DFT results

1. TiSnGe2O8 (space group Cmmm), constrained to the HfSnGe2O8 lattice: PBE calculated smallest direct gap 1.711 eV
2. KSn2AsBr2 (space group P-6m2): PBE formation energy -0.76 eV per atom
3. ordered Ta0.5Nb0.5Sb (space group Imm2): PET-OMat-S (machine-learned potential) (remark: without LO-TO splitting) highest zone-center phonon 235 cm⁻¹
4. SnVS2Se2, two-dimensional structure, constrained to the SnHfS2Se2 lattice: PBEsol work function 5.83 eV
5. Sc2PCl2I, two-dimensional structure: PBEsol electron affinity 3.77 eV
6. IrCuAl2 (space group P4/mmm): MACE-MPA-0 (machine-learned potential) elastic constant C44 98.58 GPa, Poisson's ratio (Hill average) 0.331, longitudinal speed of sound in a polycrystal 5.297 km/s, transverse speed of sound in a polycrystal 2.660 km/s, elastic Debye temperature 374.2 K
7. ScBN2 (space group P-6m2): LDA formation energy 0.01 eV per atom
8. HfSiO4 (space group Cmmm): PBEsol shear modulus (Hill average) 138.0 GPa, Young's modulus (Hill average) 351.7 GPa; vs experiment: HfSiO4 (I41/amd): Young's modulus = 297 GPa (powder, nanoindentation)
9. Ge3C (space group P3m1): PBEsol (remark: without LO-TO splitting) highest zone-center phonon 617 cm⁻¹
10. ordered W0.5Mo0.5O3 (space group P4mm), at 4.5 GPa: PBE0@PBE calculated band gap 2.43 eV
11. NbWS2Se2 (space group P3m1), -0.8% isotropic strain within the (0001) plane: PBE+D3(BJ) strain normal to the (0001) plane 0.204 %
12. zircon (ZrSiO4), +3% biaxial strain parallel to (100), zero out-of-plane strain: PBE mean distance to the nearest neighbour 1.747 Å, shortest distance from Si to its first shell of neighbours 1.662 Å, longest distance from Si to its first shell of neighbours 1.666 Å